## BiSb3STe5 [Pm], under uniaxial strain of -1.2% in the [001] direction
SevenNet-0+D3(BJ) (machine-learned potential) results
strain energy: 0.429 meV/atom
uniaxial tensile stress (negative in compression): -0.369 GPa

## Ca2TiPbO6 [Fm-3m]
DFT-PBEsol results
cell volume per atom: 13 Å^3/atom

## fct iron platinum, P = 12 GPa
OFR2 results
magnetic moment: 1.6 μB per atom
measured: FePt (P4/mmm) at ambient pressure: net moment 1.7 μB/atom

## LiF (lithium fluoride) [P63/mmc]
r2SCAN+D3(BJ)-ATM results
calculated energy band gap: 8.6 eV
measured: LiF (rock salt, Fm-3m): band gap 13.7 eV (mostly low-temperature values)